DFT results

| Formula | Symmetry | Case | Functional | Remark | Result | experiment |
|---|---|---|---|---|---|---|
| Zr4CoRu3Si4 | P-1, #2 | - | PBEsol | doubtful: it relaxed to a cell whose proportions differ from the given one's by over 8% | formation energy per atom -0.90 eV atom⁻¹ | - |
| Au3Ag8 | C2/m | (100) surface, 4.4 Å film | r2SCAN | doubtful | N(E) within ~0.2 eV of EF 0.297 states/eV per atom | - |
| Hf2PdNi3Al2 | P3m1, #156 | - | r2SCAN | - | N(E) within ~0.4 eV of EF 0.526 states/eV per atom | - |
| CaMgP | I4/mmm, #139 | V_Ca^0 defect, cell size N_atoms = 30 | rVV10 | - | theoretical E_LUMO − E_HOMO 0.000 eV | - |
| Ir2Ni3(10-11) surface | R-3m, #166 | 9.1 Å thin film | LDA | - | N(E) within ~0.2 eV of EF 1.878 states/eV per atom; degree of spin polarisation around EF -21.44 %; maximum site-projected spin moment 0.574 μ_B | - |
| HfTi2VN4 | P4mm, #99 | Se_N defect (next to 1 Hf and 5 Ti), 1/16 substitution | HSE06 | - | N(E) within ~0.4 eV of EF 0.169 states/eV per atom; degree of spin polarisation around EF -12.54 %; total magnetization of the cell 10.46 μ_B; maximum site-projected spin moment 2.024 μ_B | - |
| SrCuSF | P4/nmm, #129 | - | PBEsol | - | theoretical bandgap 1.62 eV | band gap = 3.1 eV |
| ordered Be2Hf0.25Zr0.75 | Fmmm, #69 | - | PBEsol | - | formation energy per atom -0.16 eV atom⁻¹ | - |